{"compound": "Na2Tl3MnF9", "space_group": "Pmc21", "method": "PBE+U", "calculated gap between filled and empty bands at the mesh's k-points, which can be wider than the band gap (0 if under 0.1 eV) [eV]": 1.34}
{"compound": "Mg2Cu5", "space_group": "I4/mmm", "method": "PET-MAD-S 1.6 (machine-learned potential)", "volume [Å³/atom]": 13.5}
{"compound": "GaAl4PAs4", "space_group": "R3m", "method": "PBE", "lattice constant a [Å]": 4.021, "lattice constant c [Å]": 49.23, "density [g/cm³]": 3.672, "mean distance to the nearest neighbour [Å]": 2.451, "shortest distance from As to its first shell of neighbours [Å]": 2.467, "longest distance from As to its first shell of neighbours [Å]": 2.484}
{"compound": "WTeMo₂O₁₂", "space_group": "P4", "system": "-2.25% biaxial strain in the (100) plane, other dimensions held", "method": "PET-OMat-S (machine-learned potential)", "energy relative to the unstrained cell [meV/atom]": 13.60, "mean in-plane stress, positive in tension [GPa]": -7.575}
{"compound": "Mg3Zn2O5", "space_group": "R-3m", "system": "at 8 GPa", "method": "PBE", "volume [Å³/atom]": 9.4}
{"compound": "AlFeBi₂O₆", "space_group": "R3", "system": "+2% biaxial strain in the (0001) plane", "method": "HSE06", "remark": "not the ground state", "calculated band gap [eV]": 3.02}
{"compound": "BiLi₂AsO₆", "space_group": "R3", "method": "MACE-MPA-0 (machine-learned potential)", "shear modulus (Hill average) [GPa]": 24.15, "Young's modulus (Hill average) [GPa]": 64.46, "elastic constant C11 [GPa]": 192.9, "elastic constant C12 [GPa]": 91.34, "elastic constant C13 [GPa]": 7.19, "elastic constant C33 [GPa]": 80.24}
{"compound": "cubic perovskite PbCsI₃", "expt.": "PbCsI3 (Pnma): volume = 47.46 Å³/atom (295 K, diffraction)", "method": "TPSS", "volume [Å³/atom]": 52.8}
{"compound": "h-ScN", "expt.": "ScN (Fm-3m): highest zone-centre phonon = 340.7 cm⁻¹ (film, spectroscopic ellipsometry)", "method": "PBEsol", "remark": "without LO-TO splitting", "top optical phonon [cm-1]": 503}
{"compound": "ordered CdS₀.₇₅Se₀.₂₅", "space_group": "P3m1", "system": "-1% biaxial strain in the (0001) plane", "method": "PET-OMat-S (machine-learned potential)", "volume [Å³/atom]": 26.8}
{"compound": "PbHfSi₂N₄O₂", "space_group": "P1", "method": "GW (G0W0 from PBEsol)", "calculated band gap [eV]": 2.47}
{"compound": "HfNbS₄", "space_group": "P2/m", "system": "at 1 GPa", "method": "LDA", "density of states within about 0.2 eV of the Fermi level [states/eV per atom]": 0.372}